Computed values

At the HSE06 hybrid DFT level, NbPt6Sn in P4/mmm, No. 123 shows an average volume per atom of 15.9 Å³ per atom.
At the r2SCAN meta-GGA level, Fe9Co2Mn in P4/mmm, No. 123 shows an average volume per atom of 11.8 Å³ per atom.
According to r2SCAN+D3(BJ), MoReS4 in P21/m, No. 11 has an average volume per atom of 18.2 Å³ per atom.
According to HSE06 hybrid DFT, FeIr3 in P63/mmc, No. 194 (remark: not the ground state; doubtful) has an average volume per atom of 13.8 Å³ per atom.
At the PET-MAD-S 1.6 (machine-learned potential) level, Sr4CaZn in P4/mmm, No. 123 (-2.4% equibiaxial strain in (001)) shows an average volume per atom of 43.0 Å³ per atom.
According to DFT (PBEsol), Sr3RuFe2O9 in P-3m1, No. 164 has an average volume per atom of 11.4 Å³ per atom.
According to r2SCAN meta-GGA, Sc3N in R-3c, No. 167 (-1% equibiaxial strain in (10-10)) has an average volume per atom of 18.0 Å³ per atom.
At the r2SCAN+rVV10 level, C18H18Cl2N2O2 in P-1, No. 2 (-3% equibiaxial strain in (010)) shows an average volume per atom of 9.3 Å³ per atom. Experiment gives unstrained C18H18Cl2N2O2 (P-1) a volume of 10.47 Å³/atom (295 K, diffraction).
According to r2SCAN meta-GGA, ScZnGaO4 in R3m, No. 160 (+1.2% equibiaxial strain in (0001)) has an average volume per atom of 11.5 Å³ per atom.
At the DFT (PBEsol) level, UFeS3 in Cmcm, No. 63 shows an average volume per atom of 15.8 Å³ per atom.
According to SevenNet-0 (machine-learned potential), Sc3TaCo4 in P4/mmm, No. 123 has an average volume per atom of 15.0 Å³ per atom.
At the r2SCAN meta-GGA level, SrNiPtSn2 in P4/nmm shows an average volume per atom of 22.1 Å³ per atom.